First-principles data

Compound  Symmetry  System  Method  Cell volume per atom [Å^3/atom]  experimental value
calcium silicofluoride  Fm-3m  -  GGA-PBEsol  15.3  -
magnesium carbodiimide  R-3m  ε_biax = +1.2% in the (0001) plane  BLYP  11.6  -
GaAl2PAs2  I-4m2  -  PET-OMAD-S (machine-learned potential)  22.0  -
TiSiC2  P-4m2  -2% biaxial strain in the (110) plane  BLYP  12.0  -
ordered Cd0.5Zn0.5S  P-4m2  ε_biax = +1.2% in the (001) plane  Stillinger-Weber (force field)  22.4  -
CaMgS2  P4/mmm  -  GGA-PBEsol  20.1  -
RbLaO2  R-3m  -  GGA-PBEsol  19.3  volume 19.82 Å³/atom (diffraction)
palladium  -  P = 5 GPa  GGA-PBEsol  14.2  Pd (Fm-3m) at ambient pressure: volume 14.71 Å³/atom (diffraction)
Si2CSn  Fmm2  +1% uniaxial strain along [001]  rev-vdW-DF2  19.3  -
rock-salt ScAs  Fm-3m  at 15 GPa  DFT-LDA  17.1  ScAs (Fm-3m) at ambient pressure: volume 20.39 Å³/atom (diffraction)
aluminium antimonide  -  ε_biax = -3% in the (110) plane  GGA-PBEsol  28.0  unstrained AlSb (F-43m): volume 28.86 Å³/atom (diffraction)
Au2CuIn  P-6m2  -  r2SCAN meta-GGA  17.5  -